DFT results

1. orthorhombic Nb-Co compound Nb15Co (#65), -1.6% uniaxial strain along [010]: r2SCAN unit cell dimension a 6.532 angstrom, b-axis lattice constant 9.217 angstrom, lattice constant c 9.270 angstrom, theoretical density 8.643 g/cm3, mean nearest-neighbor separation 2.794 angstrom, d_min(Nb–first shell) 2.754 angstrom
2. hexagonal ZrSeTe (#186): HSE06+D3(BJ) (remark: doubtful) computed smallest direct gap 0.994 eV
3. cubic Ti-Ru-Al compound TiRuAl2 (#216), +2.25% biaxial strain in the (111) plane: WC computed bandgap 0.25 eV
4. RuTi2O6 (P312), -0.75% biaxial strain in the (0001) plane: PBEsol electronic density of states near the Fermi level (within about 0.2 eV) 0.415 states/eV per atom, spin polarization around the Fermi energy -41.59 %, maximum atom-resolved spin moment 1.141 Bohr magnetons, strain energy 1.346 meV/atom, ⟨σ∥⟩ (tension positive) -2.564 GPa
5. monoclinic Pd-Fe-Co compound Pd2Fe3Co2 (#8), on the lattice of Mn2Fe3Co2: PBEsol mean nearest-neighbor separation 2.336 angstrom, mean distance between the palladium site and the 8 closest atoms 2.472 angstrom
6. Ti2CoCuAl4 (R-3m): LDA electronic density of states near the Fermi level (within about 0.2 eV) 0.834 states/eV per atom
7. 2H-NbS2, +1.5% uniaxial strain along [1-100], other dimensions held: MS1 electronic density of states near the Fermi level (within about 0.2 eV) 0.910 states/eV per atom
8. tetragonal ruthenium copper oxide RuCu2O5 (#107): r2SCAN+rVV10 electronic density of states near the Fermi level (within about 0.2 eV) 0.225 states/eV per atom
9. K2LaSbTe3S (Pm): GW (G0W0@r2SCAN) computed bandgap 2.20 eV
10. orthorhombic Zn2PN3 (#64): r2SCAN strong-absorption onset (α = 10 μm⁻¹) 3.911 eV, power reflection coefficient at 589 nm 18.58 %, real part of the complex refractive index at 589 nm 2.515, optical extinction coefficient at a wavelength of 589 nm 0.000, real part of the complex refractive index at 193 nm 2.660, optical extinction coefficient at a wavelength of 193 nm 1.203
11. tetragonal barium gallium aluminum germanide Ba2Ga3Al4Ge (#115), +1.5% biaxial strain in the (001) plane: HSE03 atomic volume 23.3 A^3/atom
12. monoclinic Cu4Ge2TeSSe4 (#8), -3% biaxial strain in the (010) plane: HSE06 first-shell Te bond distance (max.) 2.603 angstrom, relative change in the (010) interplanar spacing 2.444 %
13. monoclinic La2CuP2O (#12), -1% biaxial strain in the (001) plane: SOGGA computed bandgap 0.00 eV
14. trigonal indium yttrium aluminum nitride InYAl2N4 (#156): PBEsol (remark: without LO-TO splitting) ω_max(Γ) 771 cm^-1
15. BaBiO3 (Pm-3m), at 16 GPa: mBEEF atomic volume 15.1 A^3/atom; vs experimental value: BaBiO3 (C2/m) at ambient pressure: volume = 16.35 Å³/atom (diffraction)
16. ZrTi3Te8 (R-3m): r2SCAN+D3(BJ) elastic stiffness constant C44 5.95 GPa, VRH Poisson's ratio 0.281
17. monoclinic Zn8SeS3Te4 (#5): Stillinger-Weber (force field) Hill shear modulus 33.99 GPa, polycrystalline Young's modulus (Hill) 90.21 GPa, VRH Poisson's ratio 0.327, longitudinal sound speed in the polycrystalline material 5.083 km/s, polycrystalline shear wave velocity 2.577 km/s, Debye temperature from elastic constants 296.1 K
18. monoclinic tin zinc oxide Sn2ZnO3 (#11): vdW-DF3-opt1 atomic volume 17.4 A^3/atom
19. tetragonal Zr-Mn compound Zr2Mn (#139): LDA electronic density of states near the Fermi level (within about 0.2 eV) 1.211 states/eV per atom, Fermi-surface average of vF 2.642 10⁵ m/s
20. monoclinic zirconium titanium vanadium selenide ZrTiVSe6 (#8): r2SCAN electronic density of states near the Fermi level (within about 0.2 eV) 0.392 states/eV per atom, spin polarization around the Fermi energy 65.61 %, maximum atom-resolved spin moment 1.423 Bohr magnetons
21. hexagonal Pt-Au compound PtAu15 (#187): SevenNet-l3i5 (machine-learned potential) bulk modulus B0 146 GPa
22. monoclinic K2PbGe2Te4 (#12): SevenNet-0 (machine-learned potential) E_form -0.53 eV atom⁻¹
23. TiP-type HfAs: r2SCAN electronic density of states near the Fermi level (within about 0.2 eV) 0.282 states/eV per atom
24. monoclinic Mg2LuSbO6 (#12): PBE0 strong-absorption onset (α = 10 μm⁻¹) 6.542 eV, power reflection coefficient at 589 nm 8.112 %, real part of the complex refractive index at 589 nm 1.796, optical extinction coefficient at a wavelength of 589 nm 0.000, real part of the complex refractive index at 193 nm 2.123, optical extinction coefficient at a wavelength of 193 nm 0.138